crystal  space group  case  theory  calculated bandgap [eV]  experiment
monoclinic Zr2TiMoTe8  P2/m  -  rev-vdW-DF2  0.00  -
simple cubic Ge  -  -  vdW-DF  0.00  -
Hf2CGe  Imm2  on the lattice of Hf2CSi  LAK  0.00  -
monoclinic ordered InTe0.125Se0.125S0.75  Cm  -1.5% (010) biaxial strain  HSE06@PBE  1.79  -
1T-HfS2  P-3m1  -1% biaxial strain in the (0001) plane  DFT-LDA  0.51  HfS2 (P-3m1): band gap 1.96 eV (n-type)
tetragonal SnPbSi6  P-42m  -  r2SCANh  0.32  -
monoclinic ordered NbAs0.75P0.25  Cm  -  vdW-DF-cx  0.00  -
orthorhombic TiWSi4  Amm2  -0.8% (001) biaxial strain  GGA-PBE  0.00  -
monoclinic AlGaNP  Pc  -  SCAN  0.00  -
monoclinic ordered Ge0.25Si0.75O2  C2  -1.6% (001) biaxial strain  HSE06@PBE  6.77  -
hexagonal ordered W0.5Mo0.5SSe  P-6m2  -2.4% (0001) biaxial strain  HSE06@PBE  1.46  W0.5Mo0.5SSe (alloy, P63/mmc): optical gap 1.74 eV (nanostructure, UV-Vis absorbance)
trigonal ordered CuIn0.5Al0.5O2  P-3m1  -  PW91  0.60  -
trigonal SnGe3Si8  P3m1  -2.4% (0001) biaxial strain  GFN1-xTB (tight binding)  0.00  -
GeS  -  two-dimensional crystal, -1.5% uniaxial strain along the shortest lattice vector  GGA-PBE  1.76  -
alpha-MoSi2  I4/mmm  +1% biaxial strain in the (110) plane  optB86b-vdW  0.00  -
WMoS4  -  sheet, +2% biaxial strain in its plane  HSE06@PBE  1.84  -